* MoPtS4 in P-6m2: PBE+D3(BJ) volume 17.9 Å³/atom
* Ni4FeLa in #187, +2.4% biaxial strain in the (11-20) plane: CHGNet 0.3.0 (machine-learned potential) volume 14.8 Å³/atom
* tetragonal rutile SnO2: DFT-PBE volume 12.6 Å³/atom; vs lab value: volume 11.92 Å³/atom (diffraction)
* B2 TiRh in Pm-3m: SCAN volume 14.7 Å³/atom; vs lab value: TiRh (P4/mmm): volume 14.60 Å³/atom (diffraction)
* Cr3Fe3GaBi in Pm, -3% uniaxial strain along [100]: DFT-PBEsol (remark: doubtful) volume 13.1 Å³/atom
* BC8 Si, -1% biaxial strain in the (001) plane: DFT (LDA) volume 17.6 Å³/atom; vs lab value: unstrained Si (Ia-3): volume 18.26 Å³/atom (diffraction)
* Zr3C2 in #194: DFT-PBEsol volume 15.4 Å³/atom
* InBPSb in R3m: DFT-r2SCAN volume 21.9 Å³/atom
* V3LuSr2O8 in #99: PBE+U volume 13.0 Å³/atom
* Zn7S4Se3 in #160, R3m order with 29% unlike pairs: PET-MAD-S 1.6 (machine-learned potential) volume 20.9 Å³/atom
* InCu3Sr2O7 in #47: DFT-r2SCAN volume 12.2 Å³/atom
* Co12NbTi3 in #65, -2.25% biaxial strain in the (010) plane: TPSS volume 10.9 Å³/atom
* SiC in #166: DFT-PBE volume 11.1 Å³/atom; vs lab value: SiC (R3m): volume 10.36 Å³/atom (diffraction)
* GaIn2PSb2 in #156: DFT-PBE volume 30.9 Å³/atom
* Mn2NdSi2 in #139, +0.75% uniaxial strain along [110]: DFT-PBEsol volume 15.7 Å³/atom; vs lab value: unstrained Mn2NdSi2 (I4/mmm): volume 16.98 Å³/atom (diffraction)
* YLaO3 in #167: MS2 volume 15.3 Å³/atom
* FeAsS in P21/c, -3% biaxial strain in the (100) plane: DFT (LDA) (remark: doubtful) volume 13.1 Å³/atom; vs lab value: unstrained FeAsS (P21/c): volume 14.62 Å³/atom (diffraction)
* Ge11Sn in #8: PET-OMAD-S (machine-learned potential) volume 23.8 Å³/atom
* Al2ScLaO6 in #155: SevenNet-0 (machine-learned potential) volume 10.5 Å³/atom
* AlScCu2O4 in #12: SevenNet-l3i5 (machine-learned potential) volume 11.6 Å³/atom
* Ni2Co2RuSi10 in #166, +2% biaxial strain in the (0001) plane: SevenNet-0 (machine-learned potential) volume 13.7 Å³/atom
* Sn3TiS4Te4 in #160: DFT-PBEsol volume 27.6 Å³/atom
* Ga2Cr5B3 in #166: DFT-PBE volume 11.0 Å³/atom
* Au in Im-3m: DFT-PBEsol volume 17.1 Å³/atom; vs lab value: Au (Fm-3m): volume 16.88 Å³/atom (293 K, diffraction)
* PbAgAuCo in #166, at 5 GPa: DFT-PBE volume 17.6 Å³/atom
* TaNb2TiC4 in #10, +1.6% biaxial strain in the (010) plane: PET-MAD-S 1.6 (machine-learned potential) volume 11.2 Å³/atom
* BaBPF10 in P-62m: DFT-PBEsol volume 15.3 Å³/atom
* In4Ni in #68: SevenNet-l3i5 (machine-learned potential) volume 23.1 Å³/atom
* SnGe in R3m: DFT-r2SCAN volume 29.0 Å³/atom
* PbIr in #191: DFT-PBEsol volume 21.1 Å³/atom; vs lab value: PbIr (P63/mmc): volume 19.21 Å³/atom (diffraction)
* Nb2FeCo3 in P63/mmc: DFT-PBEsol volume 12.3 Å³/atom
* ordered ZrI1.5Br1.5 in #6: PBE+D3(BJ) volume 33.8 Å³/atom